Compound, Symmetry, Case, Method, Remark, Result, experiment
SrPbCu4O4, I-4m2, -, TM, doubtful: the cell isn't fully relaxed, electron effective mass 0.77 electron masses, -
Rb2Ag2TiSe4, C222, on the lattice of K2Ag2TiSe4, r2SCAN meta-GGA, -, mean distance to the nearest neighbour 2.703 Å; mean distance from the Rb site to its 18 nearest neighbours 3.905 Å, -
Pb3SnTe4, R-3m, -, BEEF-vdW, doubtful, hole mass (harmonic mean over directions) 0.107 m_e, -
Ga7P5Sb2, R3m, on the lattice of In7P5Sb2, PET-MAD-S 1.6 (machine-learned potential), -, lowest optical phonon at the zone centre (negative if imaginary) 32.44 cm⁻¹, -
Na4BaSr3As4, P-43m, -, GGA-PBEsol, -, formation energy -0.83 eV per atom, -
r-boron nitride, R3m, +1% uniaxial strain along [11-20], DD-RSH-CAM, -, theoretical band gap 6.39 eV, "unstrained BN (3-layer polytype, R3m): optical gap = 5.95 eV (8 K, micro-photoluminescence)"
Cu2CdSnSeTe3, Cm, -, GGA-PBEsol, -, density of states within about 0.2 eV of the Fermi level 0.063 states/eV per atom; shear modulus (Hill average) 19.92 GPa; Young's modulus (Hill average) 53.18 GPa; Poisson's ratio (Hill average) 0.335; longitudinal speed of sound in a polycrystal 3.633 km/s; transverse speed of sound in a polycrystal 1.810 km/s, -
MgPb4Se5, Immm, -, PET-MAD-S 1.6 (machine-learned potential), -, elastic Debye temperature 187.7 K, -
ordered YSi0.75Ge0.25, Cm, -, rev-vdW-DF2, -, density of states within about 0.4 eV of the Fermi level 0.542 states/eV per atom, -
HfTaNbMo3, Cmm2, on the lattice of TiTaNbMo3, GGA-PBEsol, -, theoretical band gap 0.00 eV, -
VMoSi3Ge, Cm, +4.5% biaxial strain in the (100) plane, r2SCAN+SOC, -, volume 14.4 Å³ per atom, -
SrCuO2, Cmcm, -2% biaxial strain in the (010) plane, r2SCAN meta-GGA, -, volume 13.9 Å³ per atom, -
YNiSi, P6_3/mmc, -, HSE06 hybrid DFT, -, lowest optical phonon at the zone centre (negative if imaginary) 105.5 cm⁻¹, -
Y3N2, R-3m, on the lattice of Sc3N2, HSE06 hybrid DFT, -, density of states within about 0.2 eV of the Fermi level 0.378 states/eV per atom, -
Sc4HfTiIr6, C2/m, -0.5% biaxial strain in the (100) plane, GGA-PBEsol, without LO-TO splitting, highest zone-center phonon 298 cm⁻¹, -
Sr2IrAuC, P4/mmm, -, MS0, -, density of states within about 0.2 eV of the Fermi level 0.339 states/eV per atom, -